Computed values

Task: estimate the HSE06 result for TlBaO2I (space group Cmcm).
Answer: computed band gap 2.43 eV

Task: estimate the PBE result for BaI2O6 (space group C2/c).
Answer: formation energy -1.02 eV/atom
When it is measured, the formation enthalpy is -1027 kJ/mol (compiled standard thermochemical table).

Task: estimate the optB86b-vdW result for PdSi2S5 (space group Cm).
Answer: computed least direct gap 1.68 eV

Task: estimate the r²SCAN+rVV10 result for stannite Cu2CdSiTe4 (space group I-42m).
Answer: formation energy -0.20 eV/atom

Q: What does HSE06 give for NiCoPt2O6 (space group Cmmm)?
A: The magnetic moment is 0.00 μB/atom.

Q: What does HSE06 give for alpha-NaCoO2?
A: The computed band gap is 4.11 eV.

Q: What does r²SCAN+U give for Tl4Cr8O25 (space group Cm)?
A: The magnetic moment is 0.00 μB/atom.

Task: estimate the r2SCAN result for BaMn2Ni2As3 (space group P-4m2).
Answer: largest atomic moment 3.69 μB, magnetisation 0.53 T, size of the spin polarisation at Fermi level 79 % and lead of parallel spins over the best other order 5.8 meV per magnetic atom

Q: What does r²SCAN+rVV10 give for TlCuF5 (space group C2/c)?
A: The density is 6.33 g/cm³, the energy above competing phases is 51 meV/atom and the cohesive energy is 3.48 eV/atom.

Q: What does r2SCAN give for KCuBr2 (space group Pa-3) (spin polarisation off)?
A: The density is 3.30 g/cm³ and the cohesive energy is 2.98 eV/atom.

Q: What does r²SCAN+U+rVV10 give for Ag3Pd2Mo2Cl13 (space group P-1)?
A: The largest atomic moment is 2.12 μB, the magnetisation is 0.00 T and the lead of parallel spins over the best other order is -73 meV per magnetic atom.

Task: estimate the r²SCAN+U+rVV10 fit to orders, Monte Carlo result for KNiCl3 (space group Pm-3m).
Answer: Néel temperature by the fit to orders 377 K

Task: estimate the r²SCAN0 result for BeCO3 (space group P3121).
Answer: computed band gap 9.43 eV

Q: What does PBEsol, harmonic give for YUAs2 (space group R-3m)?
A: The lowest optical phonon at Γ (negative if imaginary) by PBEsol is 123 cm⁻¹, the highest phonon at Γ without the LO shift by PBEsol is 213 cm⁻¹, the lowest phonon among the waves that double the cell (negative if imaginary) by PBEsol is 62 cm⁻¹, the most imaginary phonon (negative, or 0 if there is none) by PBEsol is 0 cm⁻¹, the top of the phonon spectrum by PBEsol is 213 cm⁻¹ and the mean phonon frequency by PBEsol is 149 cm⁻¹.

Q: What does r2SCAN give for Rb6SrS4 (space group P63mc)?
A: The computed band gap is 2.65 eV.

Q: What does r²SCAN+U give for CoFe3O6 (space group P1)?
A: The volume is 10.8 Å³/atom.

Task: estimate the PBE result for NbFeGe (space group P-62m).
Answer: volume 14.6 Å³/atom

Q: What does r²SCAN+U give for KNaNi2O4 (space group Cmcm)?
A: The magnetic moment is 0.00 μB/atom.

Task: estimate the r²SCAN+rVV10 result for BeRe2O8 (space group P-3m1).
Answer: density 5.67 g/cm³, energy above competing phases 35 meV/atom and cohesive energy 5.74 eV/atom

Q: What does r²SCAN+U+rVV10 give for CsFeO2 (space group Ima2)?
A: The magnetic moment is 0.00 μB/atom.

Task: estimate the r²SCAN+rVV10 result for Cs2Rb3K4As3 (space group P-3m1).
Answer: magnetic moment 0.00 μB/atom

Task: estimate the r²SCAN linear response, Monte Carlo result for Nd2CrO4 (space group I4/mmm).
Answer: Néel temperature by linear response 184 K

Q: What does HSE06+D3 give for CdI2-type MgI2 (space group P-3m1)?
A: The magnetic moment is 0.00 μB/atom.

Q: What does an independent-particle absorption spectrum (r²SCAN+rVV10, shifted to HSE06's gap) give for chalcopyrite CdSiAs2 (gap: HSE06, wavelength: 589, thickness: 500)?
A: The computed height of the onset of absorption above the band gap is 0.26 eV, the spread of the onset of absorption between polarisations is 0.29 eV, the absorption coefficient at 589 nm is 2.99 per μm, the limiting solar efficiency of a film 500 nm thick is 24.8 %, the refractive index at 589 nm is 3.89 and the birefringence at 589 nm is 0.021.